Cu2Sb-type MnAlGe [P4/nmm], Si substituting for Ge, 12.5% Si | DFT (r2SCAN) | lattice constant a 3.848 Å | lattice constant c 5.961 Å | mean distance from the doped site to its 9 nearest neighbours 2.583 Å | change in volume per atom -0.811 %
trigonal ZnMgO<sub>2</sub> [P3m1, No. 156], Ga<sub>Zn</sub> center (site 1 of 2), 1/8 substitution | DFT (PBEsol) | lattice constant a 3.267 Å | lattice constant c 10.35 Å | mean distance from the doped site to its 4 nearest neighbours 1.897 Å | change in volume per atom 0.863 %
orthorhombic TiYO<sub>3</sub> | DFT-LDA | lattice constant a 5.595 Å | lattice constant b 7.507 Å | lattice constant c 5.204 Å | density 5.614 g/cm³ | mean distance to the nearest neighbour 2.034 Å | shortest distance between two atoms 1.972 Å; vs experimental value: a = 5.69, b = 7.583, c = 5.318 Å (127 K, diffraction, on the paper's own axes)
rhombohedral ZnCdO<sub>2</sub> [R3m, No. 160] | DFT (PBEsol) | lattice constant a 3.359 Å | lattice constant c 17.01 Å | density 6.289 g/cm³ | mean distance to the nearest neighbour 2.015 Å | shortest distance between two atoms 1.935 Å
Ga2CS [P3m1], Si substituting for Ga (3-fold site), under +2% of biaxial strain in the (0001) plane (on the ordered crystal's own axes), 1 in 18 | DFT (PBE) | lattice constant a 3.607 Å | lattice constant c 6.194 Å | mean distance from the doped site to its 3 nearest neighbours 1.952 Å | change in volume per atom 0.118 %
Nb2TiVO8 [Cm] | DFT-LDA | lattice constant a 12.27 Å | lattice constant b 3.851 Å | lattice constant c 6.527 Å | density 4.651 g/cm³ | mean distance to the nearest neighbour 1.878 Å | β of the conventional cell 107.2 °
TiTaAgAl3 [Amm2] | DFT (PBE) | lattice constant a 4.156 Å | lattice constant b 3.987 Å | lattice constant c 11.99 Å | density 6.983 g/cm³ | mean distance to the nearest neighbour 2.756 Å | shortest distance between two atoms 2.733 Å
KHF2 [I4/mcm] | DFT-LDA | lattice constant a 5.462 Å | lattice constant c 6.507 Å | density 2.672 g/cm³ | mean distance to the nearest neighbour 1.519 Å | mean distance from K to its 8 nearest neighbours 2.645 Å; vs experimental value: a = 5.67, c = 6.81 Å (tetragonal), density = 2.37 g/cm³ (α, relative density)
rhombohedral AlGaO<sub>3</sub> [R-3, No. 148] | DFT (PBEsol) | lattice constant a 4.888 Å | lattice constant c 13.26 Å | density 5.253 g/cm³ | mean distance to the nearest neighbour 1.885 Å | shortest distance between two atoms 1.876 Å
HfNbS4 [P2/m], Sb substituting for Nb, 1 in 4 | PBE+D3(BJ) | lattice constant a 5.694 Å | lattice constant b 3.531 Å | lattice constant c 6.148 Å | mean distance from the doped site to its 6 nearest neighbours 2.614 Å | change in volume per atom 4.271 %
trigonal Ge<sub>3</sub>C [P3m1, No. 156], In<sub>Ge</sub> center (next to 4 Ge), 1/27 substitution | DFT (PBEsol) | lattice constant a 3.560 Å | lattice constant c 6.254 Å | mean distance from the doped site to its 4 nearest neighbours 2.521 Å | change in volume per atom 0.479 %
rhombohedral Al<sub>3</sub>GaMg<sub>2</sub>O<sub>8</sub> [R-3m, No. 166], Ge<sub>Al</sub> center, 1/6 substitution | DFT (r2SCAN) | lattice constant a 5.798 Å | lattice constant c 14.31 Å | mean distance from the doped site to its 6 nearest neighbours 2.051 Å | change in volume per atom 2.930 %
hexagonal MoSeTe [P-6m2, No. 187], Bi<sub>Mo</sub> center (next to 6 Te), 1/8 substitution | PBE+D3(BJ) | lattice constant a 3.371 Å | lattice constant c 13.89 Å | mean distance from the doped site to its 6 nearest neighbours 3.058 Å | change in volume per atom 4.999 %
trigonal VSe<sub>2</sub> [P-3m1, No. 164], (0001) biaxial strain, ε<sub>∥</sub> = +1.5% | PBE+D3(BJ) | lattice constant a 3.342 Å | lattice constant c 5.913 Å; vs experimental value: unstrained VSe2 (1T, P-3m1): a = 3.35, c = 6.12 Å
cubic CaCl<sub>2</sub> [Fm-3m, No. 225], Te<sub>Cl</sub> center, 1/32 substitution | DFT (r2SCAN) | lattice constant a 6.746 Å | mean distance from the doped site to its 4 nearest neighbours 3.151 Å | change in volume per atom 1.974 %
tetragonal Pb<sub>2</sub>Pd [I4/mcm, No. 140] | DFT (PBE) | lattice constant a 7.017 Å | lattice constant c 5.940 Å | density 11.83 g/cm³ | mean distance to the nearest neighbour 3.002 Å | shortest distance between two atoms 2.970 Å; vs experimental value: a = 6.849, c = 5.833 Å (CuAl2 type, X-ray diffraction)
trigonal Al<sub>2</sub>Ga<sub>2</sub>N<sub>3</sub>P [P3m1, No. 156] | DFT (PBEsol) | lattice constant a 3.289 Å | lattice constant c 10.96 Å
A15 SnNb<sub>3</sub> [Pm-3n, No. 223], Al<sub>Sn</sub> center, 1/8 substitution | DFT (r2SCAN) | lattice constant a 5.287 Å | mean distance from the doped site to its 12 nearest neighbours 2.885 Å | change in volume per atom -0.814 %
trigonal AlIn<sub>2</sub>SbAs<sub>2</sub> [P3m1, No. 156] | DFT (PBEsol) | lattice constant a 4.303 Å | lattice constant c 10.63 Å | density 5.147 g/cm³ | mean distance to the nearest neighbour 2.611 Å | mean distance from In to its 4 nearest neighbours 2.673 Å
trigonal AlGa<sub>2</sub>In<sub>3</sub>N<sub>6</sub> [P3m1, No. 156], Cd<sub>In</sub> center (site 3 of 3), 1/9 substitution | DFT (PBEsol) | lattice constant a 3.328 Å | lattice constant c 16.56 Å | mean distance from the doped site to its 4 nearest neighbours 2.176 Å | change in volume per atom 0.042 %
GeSi5 [P3m1], In substituting for Si (site 4 of 10), 10% In | DFT (PBE) | lattice constant a 3.907 Å | lattice constant c 19.95 Å | mean distance from the doped site to its 4 nearest neighbours 2.623 Å | change in volume per atom 4.643 %
orthorhombic Ni<sub>8</sub>PtFe<sub>3</sub> [Pmmm, No. 47], Co<sub>Ni</sub> center (site 1 of 5), doped with 12.5% cobalt | DFT (PBEsol) | lattice constant a 3.569 Å | lattice constant b 3.534 Å | lattice constant c 10.51 Å | mean distance from the doped site to its 12 nearest neighbours 2.471 Å | change in volume per atom -0.149 %
orthorhombic SnHfS<sub>4</sub> [Imma, No. 74] | DFT (PBEsol) | lattice constant a 7.212 Å | lattice constant b 7.298 Å | lattice constant c 10.39 Å
trigonal Cu<sub>2</sub>SSe [P3m1, No. 156], Sb<sub>Se</sub> center (site 3 of 3), doped with 11.1% antimony | DFT (PBE) | lattice constant a 3.869 Å | lattice constant c 17.32 Å | mean distance from the doped site to its 5 nearest neighbours 2.552 Å | change in volume per atom 0.315 %